First-principles data

1. ordered AlAs₀.₈₇₅Sb₀.₁₂₅ in P-4m2, No. 115: PET-OMat-S+D3(BJ) (machine-learned potential) elastic constant C44 50.16 GPa, Poisson's ratio (Hill average) 0.272, Vickers hardness (empirical estimate) 5.720 GPa, longitudinal speed of sound in a polycrystal 5.641 km/s, transverse speed of sound in a polycrystal 3.155 km/s, elastic Debye temperature 365.0 K
2. CaSb₂ZrO₆ in R3, No. 146: r2SCAN meta-GGA (remark: doubtful) elastic constant C13 35.38 GPa, elastic constant C33 66.01 GPa, elastic constant C44 17.22 GPa, Poisson's ratio (Hill average) 0.336, longitudinal speed of sound in a polycrystal 4.535 km/s, transverse speed of sound in a polycrystal 2.255 km/s
3. SnO₂ in Ama2, No. 40: r2SCAN meta-GGA density 3.673 g/cm³, mean distance to the nearest neighbour 1.945 Å, lattice constant a 9.699 Å, lattice constant b 9.749 Å, lattice constant c 5.765 Å, mean distance from the Sn site to its 4 nearest neighbours 1.946 Å [experiment: SnO2 (phase not stated): density 6950 kg/m³ (tetragonal)]
4. ZrRu2Si in Fm-3m: GGA-PBEsol Poisson's ratio (Hill average) 0.305, longitudinal speed of sound in a polycrystal 6.468 km/s, transverse speed of sound in a polycrystal 3.423 km/s, elastic Debye temperature 466.8 K
5. Al₂Pd in Fm-3m, No. 225: HSE06 hybrid DFT volume 17.2 Å³/atom
6. NbCsOBrCl₃ in P1, No. 1: GGA-PBEsol bulk modulus 8 GPa
7. GeAs₂S₂Te₂ in R3m, No. 160: r²SCAN+rVV10 volume 24.1 Å³/atom
8. AgTi4 in I4/mmm: vdW-DF3-opt1 formation energy -0.02 eV/atom
9. ordered LaCo₄Al₀.₅Ga₀.₅ in Immm, No. 71: GGA-PBEsol bulk modulus 134 GPa
10. Ti₂HfSiO₈ in Cmm2, No. 35, under an applied pressure of 1.5 GPa: r2SCAN meta-GGA volume 10.2 Å³/atom
11. cubic AlSb, under an applied pressure of 2 GPa: r2SCAN meta-GGA (remark: without LO-TO splitting) highest zone-center phonon 328 cm-1 [experiment: AlSb (F-43m) at ambient pressure: highest zone-centre phonon 319 cm⁻¹ (infrared reststrahlen reflectivity)]
12. PSeCl in P3m1: PBEsol+D3 bulk modulus 39 GPa
13. AlRu₄Nb₃ in I4/mmm, No. 139: r2SCAN meta-GGA formation energy -0.49 eV/atom
14. 1T-SnSe2 in P-3m1, +3% biaxial strain in the (0001) plane: r²SCAN+D3(BJ) strain normal to the (0001) plane -2.984 %
15. MoVZr in P3m1, No. 156: HSE06 hybrid DFT volume 16.9 Å³/atom
16. GaCu₂Y₂ in Cmmm, No. 65: MACE-MPA-0 (machine-learned potential) bulk modulus 71 GPa